Task: estimate the DFT-PBEsol result for W2Ru5 (R-3m) (+1.2% biaxial strain in the (0001) plane).
Answer: V/N 14.3 A^3/atom

Task: estimate the PET-OMat-S (machine-learned potential) result for Sc2Au (I4/mmm).
Answer: bulk modulus B 70 GPa

Task: estimate the mTASK result for cubic Ba2O6UZn (Fm-3m).
Answer: calculated lowest direct bandgap 2.283 eV

Task: estimate the hybrid DFT (HSE06) result for tetragonal Be4CsSb3 (P4/mmm) (remark: doubtful).
Answer: calculated lowest direct bandgap 0.227 eV

Q: What does SevenNet-l3i5+D3(BJ) (machine-learned potential) give for Cu2ZnGeS2Te2 (C2) (+2.4% biaxial strain in the (001) plane)?
A: The E(ε) − E(0) is 6.168 meV/atom and the direction-averaged in-plane stress σip (positive for tension) is 1.830 GPa.

Task: estimate the HSE12s result for Al2PAs (P-3m1).
Answer: DOS near EF (about ±0.4 eV) 0.142 states/eV per atom

Q: What does DFT-PBEsol give for monoclinic CuNb13O33 (C2/m)?
A: The V/N is 14.1 A^3/atom.
In the lab, it shows a volume of 14.04 Å³/atom (294 K, diffraction).

Task: estimate the DFT-PBEsol result for tetragonal Cr2CuPt3 (P4/mmm).
Answer: mass density 15.83 g/cm³, mean nearest-neighbour distance 2.607 Å, lattice parameter a 2.667 Å, unit-cell edge length c 11.10 Å and average of the 12 shortest interatomic distances from the Pt site 2.651 Å